## CoMn2O4 in I41/amd, transition: Néel
r²SCAN+U fit to orders results
Weiss constant from a fit to ordered spin states: -329 K

## NaC3H10P2O7N·H2O in P-1
HSE06 results
theoretical direct gap E$_g$^dir: 6.76 eV

## Li2BiS3 in P-1
the RPA on the volume (on r²SCAN's orbitals) results
V$_{RPA}$: 21.32 Å3/atom

## orthorhombic Al$_2$InN$_3$ in Cmc2$_1$, orthorhombic
HSE06 results
theoretical E$_g$: 2.77 eV

## monoclinic TaTi$_4$C$_4$ in C2/m, monoclinic
r2SCAN results
cell volume per atom: 11.5 Å3/atom

## RhZn5 in Immm
r2SCAN results
net magnetic moment μ: 0.00 Bohr magnetons per atom

## tetragonal Pt$_4$Rh$_4$Nb in I4/mmm, tetragonal, (110) facet
r2SCAN results
surface energy: 2.07 J/m^2

## tetragonal AlFe in P4/mmm, tetragonal, (101) facet
r2SCAN results
vacuum work function: 4.67 eV

## hexagonal SnAlMg$_{14}$ in P$\bar{6}$m2, hexagonal
r2SCAN results
enthalpy of formation: -0.01 eV per atom

## triclinic V$_5$Ti in P$\bar{1}$, triclinic, (111) facet
r2SCAN results
vacuum work function: 3.86 eV

## Y2GaAs in Cmcm
PBEsol results
net magnetic moment μ: 0.00 Bohr magnetons per atom

## hexagonal Na$_2$Se$_2$ in P6$_3$/mmc, hexagonal
HSE06 results
net magnetic moment μ: 0.00 Bohr magnetons per atom

## SrCoSi3 in I4mm
r2SCAN results
volumetric mass density: 4.57 g/cc
energy relative to competing phases: 109 meV per atom
cohesive energy E$_c$: 4.46 eV per atom
DOS at the Fermi level: 0.39 per eV per atom

## Ti2CrRh in P4/mmm, (100) surface
r2SCAN results
vacuum work function: 3.51 eV

## tetragonal Ca$_4$As$_2$S in I$\bar{4}$2d, tetragonal
r²SCAN+rVV10 results
enthalpy of formation: -1.69 eV per atom

## rhombohedral MoLi$_2$O$_4$ in R$\bar{3}$, rhombohedral
r²SCAN+U results
cell volume per atom: 13.4 Å3/atom
observed: volume 13.49 Å³/atom (150 K, diffraction)

## Zr2S3 in C2/m
r2SCAN results
enthalpy of formation: -1.87 eV per atom

## tetragonal Al$_3$FeSc$_2$Ca$_2$ in P4/mmm, tetragonal, double counting: fixed, bands: r2scan, kelvin: 600
r²SCAN+DMFT at 600 K with a fixed double counting results
minimum of the magnetic-ion character at the VBM and at the CBM (DMFT, 0 if gapless or if the gap is set by a wide band): 0.00 %
average long-lived magnetic moment of the Fe atoms from DMFT: 2.26 μ_B

## monoclinic FeMnB in C2/m, monoclinic, (20$\bar{1}$) facet
r2SCAN results
surface energy: 2.44 J/m^2

## Mn3Co4Si in Im-3m
r2SCAN results
maximum magnetic moment on an individual atom: 3.05 μ_B
saturation magnetization: 1.70 T
unsigned degree of spin polarisation at E$_F$: 92 %
energy by which FM order is favored over the best competing order: 98 meV per magnetic atom

## rhombohedral In$_4$Pt$_3$ in R$\bar{3}$m, rhombohedral
r2SCAN results
volumetric mass density: 11.75 g/cc
energy relative to competing phases: 62 meV per atom
cohesive energy E$_c$: 4.36 eV per atom
DOS at the Fermi level: 0.48 per eV per atom

## rhombohedral GaAuO$_2$ in R$\bar{3}$m, rhombohedral
r2SCAN results
volumetric mass density: 10.31 g/cc
energy relative to competing phases: 3 meV per atom
cohesive energy E$_c$: 4.32 eV per atom

## orthorhombic RuMoNb$_3$ in Cmcm, orthorhombic
r²SCAN+rVV10 results
modulus of rigidity (G): 100.8 GPa
elastic modulus: 264 GPa

## orthorhombic AlMnHf in Imma, orthorhombic
r2SCAN results
cell volume per atom: 16.7 Å3/atom